First-principles data

Within DFT-r2SCAN, Zn5S2Se2Te (space group I-4m2) is found to have a lattice constant a of 4.006 Å, a lattice constant c of 28.02 Å, a density of 4.995 g/cm³ and a mean distance to the nearest neighbour of 2.425 Å.
Within DFT-r2SCAN, Mo2Al (space group Fmmm) is found to have a lattice constant a of 3.188 Å, a lattice constant b of 4.448 Å, a lattice constant c of 13.01 Å, a density of 7.884 g/cm³ and a mean distance to the nearest neighbour of 2.686 Å.
Within DFT-r2SCAN, In4As3Sb (space group R3m) is found to have a lattice constant a of 4.399 Å, a lattice constant c of 43.16 Å, a density of 5.549 g/cm³ and a mean distance to the nearest neighbour of 2.665 Å.
YTeH (space group P-6m2) (uniaxial strain ε = -1.2% along [0001]) was studied in DFT-r2SCAN, where its lattice constant a equals 4.018 Å, its lattice constant c equals 4.180 Å, its density equals 6.181 g/cm³, its mean distance to the nearest neighbour equals 2.587 Å, its shortest distance from Y to its first shell of neighbours equals 2.320 Å and its longest distance from Y to its first shell of neighbours equals 2.320 Å. In experiments on unstrained YTeH (P-6m2), a = 4.01 Å.
TiMo3S2Se6 (space group P3m1) (-4.5% isotropic strain within the (0001) plane) was studied in r²SCAN+D3(BJ), where its lattice constant a equals 3.156 Å, its lattice constant c equals 26.03 Å, its density equals 6.458 g/cm³, its mean distance to the nearest neighbour equals 2.461 Å, its shortest distance from Ti to its first shell of neighbours equals 2.489 Å and its longest distance from Ti to its first shell of neighbours equals 2.493 Å.
VMo2CrO6 (space group R3) (at a pressure of 8 GPa) was studied in DFT-r2SCAN, where its lattice constant a equals 4.590 Å, its lattice constant c equals 15.64 Å, its density equals 6.824 g/cm³, its mean distance to the nearest neighbour equals 1.963 Å, its shortest distance from Cr to its first shell of neighbours equals 1.949 Å and its longest distance from Cr to its first shell of neighbours equals 2.028 Å.
Within DFT-HSE06, Ca3Sn2PbTe6 (space group C2/m) (+1% biaxial strain in the (001) plane) is found to have a lattice constant a of 14.47 Å, a lattice constant b of 6.463 Å, a lattice constant c of 9.000 Å, a density of 5.535 g/cm³, a mean distance to the nearest neighbour of 3.186 Å and a shortest distance from Te to its first shell of neighbours of 3.158 Å.
Within DFT-r2SCAN, Mg3YPd4 (space group P4/mmm) is found to have a lattice constant a of 4.659 Å, a lattice constant c of 6.377 Å, a density of 7.046 g/cm³ and a mean distance to the nearest neighbour of 2.795 Å.